Calculated properties

| formula | symmetry | system | theory | remark | highest optical phonon frequency at Γ [cm-1] | lab value |
|---|---|---|---|---|---|---|
| Mg₃HgS₂Te₂ | P3m1 | - | DFT-r2SCAN | without LO-TO splitting | 363 | - |
| In5Ga2P5As2 | R3m | +1.5% biaxial strain in the (0001) plane, other dimensions held | DFT-PBEsol | without LO-TO splitting | 346 | - |
| TaPd5 | Cmmm | +1.6% biaxial strain in the (010) plane | MACE-MPA-0 (machine-learned potential) | without LO-TO splitting | 196 | - |
| SrRhIrGe₂ | I4̄m2 | - | PET-OMat-S (machine-learned potential) | without LO-TO splitting | 241 | - |
| wurtzite GaAs | P63mc | -1.5% biaxial strain in the (11-20) plane | PET-OMAD-S+D3(BJ) (machine-learned potential) | without LO-TO splitting | 273 | GaAs (P63mc): highest zone-centre phonon 267 cm⁻¹ (nanostructure, Raman scattering at room temperature) |
| Ti₂W₅ | R3̄m | - | PET-MAD-S 1.6 (machine-learned potential) | without LO-TO splitting | 274 | - |
| GeScSbSe | P3m1 | - | r2SCAN+D3(BJ) | without LO-TO splitting | 297 | - |
| Al₄P₂AsSb | Pmm2 | at 1 GPa | DFT-PBEsol | without LO-TO splitting | 407 | - |
| Mg4HgS2Se3 | R3m | - | DFT-HSE06 | without LO-TO splitting | 387 | - |
| BaCaMo4O8 | Amm2 | +2.4% uniaxial strain along [001] | DFT-PBEsol | without LO-TO splitting | 634 | - |
| SOCl₂ | P2₁/m | at 4 GPa | HSE06+D3(BJ) | without LO-TO splitting | 1275 | - |
| K₂ZnPbO₄ | P2/m | - | HISS+SOC | without LO-TO splitting | 568 | - |
| Pb4Se3S | Cm | - | DFT-PBEsol | without LO-TO splitting | 254 | - |
| Mo₂CuB₂ | Immm | - | DFT-PBEsol | without LO-TO splitting | 720 | - |
| Zn₂CdTe₃ | Cmc2₁ | - | PET-MAD-S 1.6+D3(BJ) (machine-learned potential) | without LO-TO splitting | 186 | - |
| B19 TiPd | Pmma | - | DFT-HSE06 | without LO-TO splitting | 245 | - |
| In₂Ga₃P₄Sb | R3m | +1.6% (0001) biaxial strain | PET-MAD-S 1.6 (machine-learned potential) | without LO-TO splitting | 367 | - |
| Mo₂WB₆ | R3̄m | - | DFT-r2SCAN | without LO-TO splitting | 899 | - |
| Pt₂Cu | I4/mmm | - | DFT-PBEsol | without LO-TO splitting | 233 | - |
| rocksalt GaN | Fm3̄m | - | AM05 | without LO-TO splitting | 245 | GaN (F-43m): highest zone-centre phonon 552 cm⁻¹ |
| CaPdAl₆ | P4/mmm | -1.6% (001) biaxial strain | MACE-MPA-0 (machine-learned potential) | without LO-TO splitting | 363 | - |
| Na₂HfCl₂Br₄ | C2/m | with the lattice vectors of In₂HfCl₂Br₄ | DFT-r2SCAN | without LO-TO splitting | 285 | - |
| delta-AuSn | - | ε_[0001] = +0.5%, uniaxial | PET-MAD-S 1.6 (machine-learned potential) | without LO-TO splitting | 156 | - |
| Li₂InAlS₂Se₂ | C2 | - | DFT-PBEsol | without LO-TO splitting | 424 | - |